{"formula": "tetragonal Al3AgPr", "sg": "I4mm", "xc": "PET-OMat-S (machine-learned potential)", "average volume per atom [Å³ per atom]": 20.8}
{"formula": "rhombohedral CrBaF6", "sg": "R-3m", "case": "no spin", "xc": "DFT-PBEsol", "average volume per atom [Å³ per atom]": 13.6, "experimental value": "CrBaF6 (R-3m): volume = 13.83 Å³/atom (diffraction)"}
{"formula": "orthorhombic Ga3CoZr4", "sg": "Pmm2", "xc": "DFT-r2SCAN", "average volume per atom [Å³ per atom]": 18.5}
{"formula": "trigonal Pb5Si10C", "sg": "P3m1", "xc": "DFT-PBEsol", "average volume per atom [Å³ per atom]": 23.8}
{"formula": "tetragonal V5Ta4", "sg": "I4/mmm", "xc": "DFT-PBEsol", "average volume per atom [Å³ per atom]": 15.1}
{"formula": "Pt3Ag7", "sg": "C2/m", "case": "+0.75% biaxial strain in the (001) plane", "xc": "DFT-r2SCAN", "average volume per atom [Å³ per atom]": 16.6}
{"formula": "trigonal ZnWV", "sg": "P3m1", "xc": "DFT-PBEsol", "average volume per atom [Å³ per atom]": 14.1}
{"formula": "tetragonal SnMg2SrGe", "sg": "I4mm", "xc": "DFT-r2SCAN", "average volume per atom [Å³ per atom]": 25.6}
{"formula": "Ca2AlNbO6", "sg": "Fm-3m", "xc": "DFT-r2SCAN", "average volume per atom [Å³ per atom]": 11.3}
{"formula": "monoclinic As4Te3S3", "sg": "Cm", "case": "+2.4% biaxial strain in the (001) plane", "xc": "r2SCAN+D3(BJ)", "average volume per atom [Å³ per atom]": 26.0}
{"formula": "hexagonal dicobalt silicide", "sg": "P63/mmc", "xc": "DFT-PBEsol", "average volume per atom [Å³ per atom]": 10.3, "experimental value": "Co2Si (Pnma): volume = 10.89 Å³/atom (diffraction)"}
{"formula": "hexagonal GaRhU", "sg": "P-62m", "xc": "N12", "average volume per atom [Å³ per atom]": 18.2}
{"formula": "tetragonal CdAgAsS4", "sg": "I-4", "xc": "DFT-HSE06", "average volume per atom [Å³ per atom]": 25.9}
{"formula": "PbCd2SnSe4", "sg": "Pmmm", "xc": "SevenNet-l3i5 (machine-learned potential)", "average volume per atom [Å³ per atom]": 26.3}
{"formula": "BaAg2AlSe4", "sg": "I-42m", "xc": "DFT-r2SCAN", "average volume per atom [Å³ per atom]": 26.0}
{"formula": "tetragonal ZnRu5Hf4", "sg": "P4/mmm", "xc": "r2SCAN+SOC", "average volume per atom [Å³ per atom]": 16.1}
{"formula": "orthorhombic Pb3SnMn2", "sg": "Fmm2", "xc": "DFT-PBEsol", "average volume per atom [Å³ per atom]": 21.6}
{"formula": "Ni2Cu4Al", "sg": "C2/m", "xc": "DFT-PBEsol", "average volume per atom [Å³ per atom]": 11.4}
{"formula": "Sc2MnVO6", "sg": "R3", "xc": "DFT-r2SCAN", "average volume per atom [Å³ per atom]": 10.9}
{"formula": "monoclinic Cu4MgCaSr2As4", "sg": "C2/m", "xc": "DFT-r2SCAN", "average volume per atom [Å³ per atom]": 20.2}
{"formula": "tetragonal cadmium gallium telluride", "sg": "P-42m", "xc": "DFT-PBEsol", "average volume per atom [Å³ per atom]": 31.5, "experimental value": "CdGa2Te4 (I-4): volume = 31.32 Å³/atom (diffraction)"}
{"formula": "Pb2WTiO6", "sg": "C2/m", "xc": "DFT-r2SCAN", "average volume per atom [Å³ per atom]": 12.6}
{"formula": "orthorhombic Rh2Ru2WNb", "sg": "Imm2", "xc": "DFT-HSE06", "average volume per atom [Å³ per atom]": 15.0}
{"formula": "A15 IrTi3", "xc": "DFT-HSE06", "average volume per atom [Å³ per atom]": 15.5, "experimental value": "volume = 15.64 Å³/atom (diffraction)"}